Calculated properties

strontium-doped ZnO, hexagonal BN-like polymorph with planarity enforced, 33.3% cation-site doping, zero stress, one Zn32Sr16O48 special quasirandom structure (SQS) / r2SCAN+rVV10 (remark: not checked against measurements) / cell length a 3.625 angstrom / unit-cell parameter c 4.864 angstrom
Ruddlesden–Popper (RP) compound Ba3Hf2O7, I4/mmm, zero stress, ideal RP cell axes, a ≤ b / PBEsol / a-axis length 4.156 angstrom / unit cell parameter b 4.156 angstrom / c-axis length 21.627 angstrom / volume per f.u. 186.81 Å3
wz-AlN, (0001) epitaxial film, in-plane biaxial strain +2% / r2SCAN+rVV10 (remark: not checked against measurements) / cell length a 3.166 angstrom / unit-cell parameter c 4.914 angstrom
cerium-doped ZrO2 in the polar Pca2_1 phase, Ce on 6.25% of cation sites, (001) film, biaxial strain ε = +1%, one quasi-random cation arrangement in a Zr30Ce2O64 cell / PBEsol (remark: not checked against measurements) / cell length a 5.326 angstrom / b-axis lattice parameter 5.128 angstrom / unit-cell parameter c 5.065 angstrom
Al0.83Sc0.17N (wurtzite), In content 2.08% of cation sites, zero stress, one Al39Sc8InN48 special quasirandom structure (SQS) / PBEsol (remark: not checked against measurements) / cell length a 3.192 angstrom / unit-cell parameter c 5.027 angstrom
MgAu2Ga in P63/mmc / r2SCAN / cell length a 4.385 angstrom / c-axis length 8.687 angstrom; vs experiment: a = 4.402, c = 8.54 Å (297 K, X-ray diffraction)
perovskite compound LaScO3, P21/m phase, (001) film, biaxial strain of -1%, a ≤ b in pseudocubic notation / PBEsol (remark: not checked against measurements) / a-axis length 3.987 angstrom / unit cell parameter b 3.987 angstrom / c-axis length 4.064 angstrom / volume per f.u. 64.57 Å3 / average bond angle at the anions bridging octahedra 148.1 deg / largest absolute difference between a cell angle and 90° 1.2 deg
perovskite SrZrO3, (111) film at +2% biaxial strain, space group P21/c, pseudocubic axes a ≤ b ≤ c / PBEsol (remark: not checked against measurements) / a-axis length 4.119 angstrom / unit cell parameter b 4.119 angstrom / c-axis length 4.128 angstrom / volume per f.u. 69.97 Å3 / average bond angle at the anions bridging octahedra 155.7 deg / largest absolute difference between a cell angle and 90° 1.5 deg
4H-SiC in P63mc, 4H phase / HSE06 (as a correction to r2SCAN forces) / cell length a 3.069 angstrom / c-axis length 10.048 angstrom; vs experiment: a = 3.08 Å (4H, may contain about 1 at% Al, X-ray diffraction)
Hf0.5Zr0.5O2:Al (Pca2₁, 6.25% cation-site substitution, 1.56% of O sites vacant for charge balance), (001) film, biaxial strain ε = +2%, one quasi-random cation arrangement in a Hf15Zr15Al2O63 cell / LDA (remark: not checked against measurements) / cell length a 5.282 angstrom / b-axis lattice parameter 5.077 angstrom / unit-cell parameter c 4.943 angstrom
Ca-Ta co-doped h-BN-like AlN (33.3% Ca, 16.7% Ta of cation sites), constrained to be planar, zero stress, one Al24Ca16Ta8N48 special quasirandom structure (SQS) / LDA (remark: not checked against measurements) / cell length a 3.606 angstrom / unit-cell parameter c 4.323 angstrom
Zn-Zr co-doped h-BN-like AlN (25% Zn, 25% Zr of cation sites), constrained to be planar, zero stress, one Al24Zn12Zr12N48 special quasirandom structure (SQS) / r2SCAN (remark: not checked against measurements) / cell length a 3.458 angstrom / unit-cell parameter c 4.434 angstrom
Gd,Nb-codoped polar orthorhombic ZrO2 (Pca2₁) with 6.25% Gd and 6.25% Nb on the cation sites, zero stress, one Zr28Gd2Nb2O64 special quasirandom structure (SQS) / r2SCAN (remark: not checked against measurements) / cell length a 5.298 angstrom / b-axis lattice parameter 5.087 angstrom / unit-cell parameter c 5.112 angstrom
Ruddlesden–Popper (RP) compound Sr4Ti3O10, (001) film at -2% biaxial strain, space group Cmce, the ideal Ruddlesden-Popper cell's axes a ≤ b / PBEsol (remark: not checked against measurements) / a-axis length 3.809 angstrom / unit cell parameter b 3.809 angstrom / c-axis length 28.484 angstrom / volume per f.u. 206.61 Å3 / average bond angle at the anions bridging octahedra 171.0 deg
Al,Nb-codoped polar orthorhombic HfO2 (Pca2₁) with 6.25% Al and 6.25% Nb on the cation sites, zero stress, one Hf28Al2Nb2O64 special quasirandom structure (SQS) / PBEsol (remark: not checked against measurements) / cell length a 5.230 angstrom / b-axis lattice parameter 4.980 angstrom / unit-cell parameter c 5.019 angstrom
layered hexagonal (held flat) GaN with O on 12.5% of the anion sites and compensating vacancies on 4.17% of the cation sites, stress-free, Ga46N42O6 cell / r2SCAN (remark: not checked against measurements) / cell length a 3.306 angstrom / unit-cell parameter c 4.688 angstrom